According to DFT (PBE), tetragonal LiZn2InSe4 (#121) has a volume of 25.0 Å³ per atom.
According to optB88-vdW, monoclinic W4S3Se2Te3 (#6) (-1.5% biaxial strain in the (001) plane) has an energy relative to the unstrained cell of 6.751 meV/atom and a mean in-plane stress, positive in tension of -3.132 GPa.
At the DFT (PBE) level, trigonal ordered W0.5Mo0.5N (#164) (+2% biaxial strain in the (0001) plane) shows a lattice constant a of 2.916 Å, a lattice constant c of 5.677 Å, a density of 12.23 g/cm³, a mean distance to the nearest neighbour of 2.198 Å, a shortest distance from Mo to its first shell of neighbours of 2.211 Å and a longest distance from Mo to its first shell of neighbours of 2.211 Å.
According to PBE0@PBE, orthorhombic LaInO3 (Pnma) (-1% biaxial strain in the (001) plane) has a calculated band gap of 4.84 eV.
At the DFT (PBEsol) level, orthorhombic NaAlSTe (#25) (remark: doubtful: the gap is so narrow that the bands may be crossed or inverted) shows a calculated band gap of 0.14 eV.
At the DFT-LDA level, trigonal CdHgSSe (#156) (+2% biaxial strain in the (0001) plane, other dimensions held) shows an energy relative to the unstrained cell of 8.254 meV/atom and a mean in-plane stress, positive in tension of 2.528 GPa.
At the GFN1-xTB (tight binding) level, 4H-germanium (at 1.5 GPa) shows a volume of 23.9 Å³ per atom. Experiment gives Ge (Fd-3m) at ambient pressure a volume of 22.64 Å³/atom (298 K, diffraction).
According to PET-MAD-S 1.6 (machine-learned potential), Ta3Si3C4Ge2 (P3m1) (at 20 GPa) has a volume of 13.0 Å³ per atom.
According to r2SCAN meta-GGA, monoclinic Zr3CN2 (#12) has a density of 6.994 g/cm³, a mean distance to the nearest neighbour of 2.295 Å, a lattice constant a of 10.36 Å, a lattice constant b of 4.622 Å, a lattice constant c of 6.558 Å and a β of the conventional cell of 108.4 °.
According to PET-MAD-S 1.6 (machine-learned potential), Ta2NbRu3 (P4/mmm) (+0.75% shear strain between [100] and [001]) has an energy relative to the unstrained cell of 0.133 meV/atom and a shear stress of 0.328 GPa.
At the r2SCAN+rVV10 level, berndtite (tin disulfide) (#164) (+5.4% shear strain between [1-100] and [0001]) shows a calculated band gap of 1.71 eV. Experiment gives unstrained SnS2 (CdI2 type, P-3m1) a band gap of 2.22 eV (single crystal, 300 K, indirect, allowed transitions, optical absorption).
According to DFT (PBEsol), Sn4SSe2Te (Pmmm) has a lowest optical phonon at the zone centre (negative if imaginary) of -87.00 cm⁻¹.
At the DFT (PBE) level, trigonal AgCuIn (#156) shows a density of states within about 0.2 eV of the Fermi level of 0.250 states/eV per atom.
According to DFT (PBEsol), Ga6P4SbAs (Pm) has a mean distance from the Ga site to its 4 nearest neighbours of 2.421 Å.
According to HSE06 hybrid DFT, tetragonal Ga3AsSb2 (#119) has a calculated band gap of 0.70 eV.
According to DFT (PBE), GaAl2N3 (Cm) has a volume of 11.0 Å³ per atom.
According to DFT (PBEsol), tetragonal BaPbSn2Se6 (#123) has a formation energy of -0.47 eV per atom.
According to DFT (PBE), rhombohedral Al5P2As2Sb (#160) has a density of 3.289 g/cm³, a mean distance to the nearest neighbour of 2.447 Å, a lattice constant a of 4.055 Å, a lattice constant c of 49.83 Å and a mean distance from the Al site to its 4 nearest neighbours of 2.488 Å.
At the HSE06@PBE level, tetragonal CaSrHf2O6 (#123) (at 3 GPa) shows a calculated band gap of 5.55 eV.
At the r2SCAN+D3(BJ) level, orthorhombic Ag2CdPb (#25) shows a density of states within about 0.2 eV of the Fermi level of 0.293 states/eV per atom and a mean Fermi velocity of 9.371 10⁵ m/s.
According to DFT (PBE), tetragonal HfSnSi2O8 (#119) has a hole mass (harmonic mean over directions) of 2.407 m_e.
At the DFT (PBE) level, orthorhombic PtPdAuIn (#25) (+0.5% biaxial strain in the (001) plane) shows a density of states within about 0.2 eV of the Fermi level of 0.293 states/eV per atom, a mean Fermi velocity of 8.173 10⁵ m/s, an energy relative to the unstrained cell of 0.560 meV/atom and a mean in-plane stress, positive in tension of 0.990 GPa.
According to r2SCAN meta-GGA, a nanosheet of zirconium disulfide (-1.5% biaxial strain in its plane) has a mean distance to the nearest neighbour of 2.558 Å, a height between the outermost atoms of 2.923 Å, a shortest distance from Zr to its first shell of neighbours of 2.558 Å and a longest distance from Zr to its first shell of neighbours of 2.558 Å.
At the r2SCAN+rVV10 level, trigonal TiTa2CN2 (#164) (remark: doubtful: it includes the strain energy of another functional's geometry) shows a formation energy of -1.31 eV per atom.
According to PBE+D3, orthorhombic Sn2PbSi (#25) (remark: doubtful) has a density of states within about 0.2 eV of the Fermi level of 0.086 states/eV per atom.
According to revPBE, monoclinic CoCuAl2 (#10) has a density of states within about 0.2 eV of the Fermi level of 0.554 states/eV per atom and a mean Fermi velocity of 4.213 10⁵ m/s.
At the r2SCAN meta-GGA level, monoclinic ordered Sn0.5Ge0.4Si0.1 (#8) shows a formation energy of 0.07 eV per atom.
At the DFT (PBEsol) level, rhombohedral Mg6ZnO7 (#166) shows a hole mass (harmonic mean over directions) of 1.596 m_e.
According to GFN1-xTB (tight binding), a nanosheet of W3S5Te (+1.5% biaxial strain in its plane) has an energy relative to the unstrained cell of 5.104 meV/atom and a mean in-plane stress, positive in tension of 1.756 N/m.
According to revPBE, Na2YAuF6 (Fm-3m) has a lowest optical phonon at the zone centre (negative if imaginary) of -153.3 cm⁻¹.
According to PBE+D3(BJ), monoclinic TiPtTe4 (#10) (at 6 GPa) has a volume of 23.2 Å³ per atom.
According to GFN1-xTB (tight binding), trigonal ordered In0.5Al0.5P (#156) (P3m1 order with 33% unlike pairs) has a volume of 23.9 Å³ per atom.